Formula  Symmetry  Method  Mean atomic volume [Å^3/atom]  observed
SrMgSnSe4  Fdd2  PBE0  29.2  volume 28.47 Å³/atom (293 K, diffraction)
H4B2O4  P2_1/c  optB86b-vdW  8.7  volume 8.98 Å³/atom (273 K, diffraction)
PrPt  Pnma  BLYP  26.4  -
rock-salt NaF  Fm-3m  GGA-PBE  13.0  volume 12.49 Å³/atom (341 K, diffraction)